We ran LAK on RuGe [F$\bar{4}$3m] and found that its mean atomic volume is 21.5 Å³ per atom.
We ran MACE-MPA-0 (machine-learned potential) on CaSrSTe [R3m] (-2% [0001] uniaxial strain) and found that its mean atomic volume is 29.9 Å³ per atom.
When VMoW$_2$S$_8$ [Pmm2] is calculated with vdW-DF-cx, the mean atomic volume is 17.4 Å³ per atom.
We ran revPBE on SnMgS$_2$ [P4/mmm] and found that its mean atomic volume is 22.2 Å³ per atom.
We ran rigid-ion Morse (force field) on rutile TiO2 [P42/mnm] (-0.75% biaxial strain in the (100) plane) and found that its mean atomic volume is 10.4 Å³ per atom. Experiment gives unstrained TiO2 (P42/mnm) a volume of 10.38 Å³/atom (diffraction).
We ran DFT-LDA on GaKO$_2$ [Fd$\bar{3}$m] (P = 5 GPa) and found that its mean atomic volume is 16.9 Å³ per atom. Experiment gives GaKO2 (Pbca) at ambient pressure a volume of 15.07 Å³/atom (diffraction).
We ran revPBE+D3(BJ) on AlNaK$_2$F$_6$ [Fm$\bar{3}$m] and found that its mean atomic volume is 13.8 Å³ per atom. In the lab, it shows a volume of 13.36 Å³/atom (diffraction).
We ran r2SCAN meta-GGA on Al4NPAs2 [R3m] (at 6 GPa) and found that its mean atomic volume is 17.8 Å³ per atom.
We ran DFT (PBEsol) on Ba2LaNbO6 [C2/m] (-2.4% biaxial strain in the (001) plane) and found that its mean atomic volume is 15.5 Å³ per atom. As measured, unstrained Ba2LaNbO6 (C2/m) has a volume of 15.61 Å³/atom (300 K, diffraction).
We ran PET-OMAD-S (machine-learned potential) on Mg$_4$S$_2$SeTe [Cmmm] and found that its mean atomic volume is 20.3 Å³ per atom.
We ran r2SCAN meta-GGA on rock-salt CsBr [Fm$\bar{3}$m] and found that its mean atomic volume is 49.0 Å³ per atom.
When LiTaO3 [R-3c] (-2.25% uniaxial strain along [1-100]) is calculated with SevenNet-l3i5 (machine-learned potential), the mean atomic volume is 10.9 Å³ per atom. In the lab, unstrained LiTaO3 (R3c) shows a volume of 10.57 Å³/atom (293 K, diffraction).
We ran DFT (PBE) on TiTaC$_2$ [R$\bar{3}$m] (-1.2% [1$\bar{1}$00] uniaxial strain) and found that its mean atomic volume is 10.7 Å³ per atom.
When YbC6 [P63/mmc] (-2.25% biaxial strain in the (0001) plane) is calculated with PET-OMat-S (machine-learned potential), the mean atomic volume is 9.7 Å³ per atom.
We ran GFN1-xTB (tight binding) on Si$_3$C$_5$ [P$\bar{4}$3m] and found that its mean atomic volume is 9.7 Å³ per atom.
When Mo$_2$WSi$_6$ [C222] (-1.6% [010] uniaxial strain) is calculated with PET-OMAD-S+D3(BJ) (machine-learned potential), the mean atomic volume is 12.7 Å³ per atom.
We ran DFT (PBEsol) on Hf$_3$MoN$_4$ [R$\bar{3}$m] (P = 1.5 GPa) and found that its mean atomic volume is 11.0 Å³ per atom.
When NiPtGeSi [Pm] (-1% biaxial strain parallel to (010)) is calculated with MACE-MPA-0 (machine-learned potential), the mean atomic volume is 14.4 Å³ per atom.
We ran MACE-MPA-0 (machine-learned potential) on CuPtCoTi [Pmmm] and found that its mean atomic volume is 13.3 Å³ per atom.
We ran rev-vdW-DF2 on Ge$_2$Si [P3m1] (+1.5% biaxial strain parallel to (0001)) and found that its mean atomic volume is 23.2 Å³ per atom.
We ran DFT (PBE) on TiSiO4 [C2] (+1% biaxial strain in the (100) plane) and found that its mean atomic volume is 19.2 Å³ per atom.
When Al$_2$GaBAs$_4$ [Cm] (P = 3 GPa) is calculated with GFN1-xTB (tight binding) (remark: doubtful: it relaxed to a cell whose proportions differ from the given one's by over 8%), the mean atomic volume is 17.8 Å³ per atom.
When Pt$_2$Ti$_2$GeSi [R3m] (+1% biaxial strain parallel to (11$\bar{2}$0)) is calculated with PET-MAD-S 1.6+D3(BJ) (machine-learned potential), the mean atomic volume is 17.1 Å³ per atom.
We ran r2SCAN meta-GGA on NbPb$_2$AlO$_6$ [Pmm2] and found that its mean atomic volume is 12.3 Å³ per atom.